DFT results

We ran AM05 on Al₄PAs₃ in Pmm2, #25 and found that its polycrystalline shear modulus in the Voigt-Reuss-Hill approximation is 41.44 GPa, its VRH-averaged elastic modulus E is 104.8 GPa, its Poisson's ratio (Voigt–Reuss–Hill average) is 0.265, its Vickers hardness HV from an empirical formula is 6.258 GPa and its isotropic aggregate VP is 6.192 km s⁻¹.
When intermetallic PtNi₄Al₅ in P4/mmm, #123 is calculated with DFT-LDA, the formation energy is -0.76 eV/atom.
We ran DFT-LDA on YNi4Ge in Cmmm and found that its calculated energy band gap is 0.00 eV.
When molybdenum tungsten selenide (Mo₃WSe₁₂) in R3̄, #148 is calculated with GFN1-xTB (tight binding), the V/N is 21.1 Å^3/atom.
When Cu₂CdSiSTeSe₂ in Cm, #8 is calculated with r2SCAN meta-GGA, the formation energy is -0.44 eV/atom.
When silver bismuth sulfide (Ag₃BiS₄) in I4̄2m, #121 is calculated with r2SCAN+SOC, the V/N is 24.9 Å^3/atom.
We ran HSE06+BSE on aluminum sulfide (Al₂S₃) in Imm2, #44 and found that its Eb^exc of the direct-exciton ground state is 0.375 eV and its real part of the complex refractive index at 589 nm with excitonic effects is 2.336.
We ran DFT-LDA on Ca2C in Fm-3m (remark: doubtful: the gap is so narrow that the bands may be crossed or inverted) and found that its calculated energy band gap is 0.09 eV.
In experiments on unstrained WAlO4 (C2/m), the volume is 9.78 Å³/atom (diffraction). When tungsten aluminum oxide (WAlO₄) in Cmmm, #65 (+1% biaxial strain in the (001) plane) is calculated with PET-OMAD-S (machine-learned potential), the V/N is 10.1 Å^3/atom.
We ran vdW-DF3-opt1 on lithium barium phosphide (LiBaP) in P4/nmm, #129 (remark: doubtful: the gap is so narrow that the bands may be crossed or inverted) and found that its calculated lowest direct bandgap is 0.095 eV.
When MnNi2Zn4 in R-3m is calculated with MACE-MPA-0 (machine-learned potential), the V/N is 13.4 Å^3/atom.
We ran HSE06 hybrid DFT on intermetallic Ca₆PtAg in Amm2, #38 (+2.25% uniaxial strain along [010]) and found that its V/N is 33.4 Å^3/atom.